DFT results

Ni5Cd (P4/mmm)
functional: PET-OMat-S (machine-learned potential)
volume: 12.2 Å³/atom

Al3CuAgLa (P-6m2), using the LaAgCuZn3 cell parameters
functional: DFT (PBEsol)
resistivity times mean free path, ρλ (along c): 25.36 10⁻¹⁶ Ω m²

CdBa2H6 (Fm-3m)
functional: PBEsol+D3(BJ)
mean electron effective mass: 0.36 m_e

ordered K0.5Rb0.5HI2 (I422)
functional: DFT (PBEsol)
mean electronic relative permittivity: 3.568
long-wavelength refractive index (mean over directions): 1.889
birefringence (extraordinary less ordinary index): -0.295

NiPtRuW (I-4m2)
functional: DFT (PBEsol)
elastic Debye temperature: 407.0 K

CrMo4 (R-3m)
functional: hybrid DFT (HSE06)
remark: without LO-TO splitting
highest zone-center phonon frequency: 279 cm-1

ordered Sc0.25In0.25Al0.5N (R-3m), pressure: 10 GPa
functional: DFT (r2SCAN)
lowest optical phonon at the zone centre (negative if imaginary): 129.5 cm⁻¹
lattice thermal conductivity across the c axis at 300 K: 20.76 W/(m K)

Cd3HgTl4Cl4 (I-42m)
functional: DFT (LDA)
remark: doubtful: it includes the strain energy of another functional's geometry
energy of mixing from HgTlCl and CdTlCl in the P4/nmm structure: -6.971 meV/atom

HfSn2Se6 (P-3m1)
functional: rVV10
remark: without LO-TO splitting
highest zone-center phonon frequency: 238 cm-1

ordered Mg0.5Cd0.5S (R3m)
functional: G0W0+BSE
refractive index at 589 nm with excitons: 2.324

InPt2Sc (P6_3/mmc)
functional: DFT (PBEsol)
elastic constant C33: 211.8 GPa
elastic constant C44: 26.99 GPa
Poisson's ratio (Hill average): 0.386
longitudinal speed of sound in a polycrystal: 4.056 km/s
transverse speed of sound in a polycrystal: 1.746 km/s
elastic Debye temperature: 222.8 K

Al2Ru (I4/mmm), +2.25% uniaxial deformation along [001], cell otherwise fixed
functional: DFT (r2SCAN)
energy relative to the unstrained cell: 5.962 meV/atom
uniaxial stress, positive in tension: 5.968 GPa

Ni3C (R-3c), -1% biaxial strain in the (10-10) plane
functional: DFT (PBEsol)
lowest optical phonon at the zone centre (negative if imaginary): 134.2 cm⁻¹

Hf2GaC (R3m)
functional: DFT (r2SCAN)
volume: 16.3 Å³/atom

Ti2PdIn (P4/mmm)
functional: SevenNet-l3i5 (machine-learned potential)
elastic constant C44: 49.84 GPa
Poisson's ratio (Hill average): 0.393
longitudinal speed of sound in a polycrystal: 4.693 km/s
transverse speed of sound in a polycrystal: 1.970 km/s
elastic Debye temperature: 255.4 K

ordered Sn0.25Ge0.75Pb2 (P3m1)
functional: HISS+SOC
calculated band gap: 0.00 eV

γ-Si3N4 (Fd-3m), +2% biaxial strain in the (111) plane
functional: hybrid DFT (HSE06)
lowest optical phonon at the zone centre (negative if imaginary): 309.4 cm⁻¹

Al2Sn4O11 (P-1)
functional: SevenNet-0+D3(BJ) (machine-learned potential)
shear modulus (Hill average): 55.85 GPa
Young's modulus (Hill average): 146.7 GPa
highest zone-centre vibration of the computed cell: 989.6 cm⁻¹
Poisson's ratio (Hill average): 0.314

wurtzite AlSb
functional: TM
energy relative to the zinc blende structure: 5.53 meV/atom

Ni2CuMo (Pmm2)
functional: MACE-MPA-0 (machine-learned potential)
lowest optical phonon at the zone centre (negative if imaginary): 74.22 cm⁻¹

Mg2Pb5S4Se3 (R3m)
functional: DFT (PBEsol)
volume: 24.5 Å³/atom

D022 Al3V, +0.5% biaxial strain parallel to (110)
functional: DFT (PBEsol)
lowest optical phonon at the zone centre (negative if imaginary): 217.3 cm⁻¹

ordered Zn0.25Cd0.75S0.25Se0.5Te0.25 (Cm)
functional: GW (G0W0 from HSE06)
calculated band gap: 1.72 eV

D019 GaFe3 (P6_3/mmc), uniaxial strain ε = +1.6% along [0001]
functional: DFT (r2SCAN)
volume: 12.3 Å³/atom
measured: unstrained GaFe3 (Pm-3m): volume = 12.67 Å³/atom (diffraction)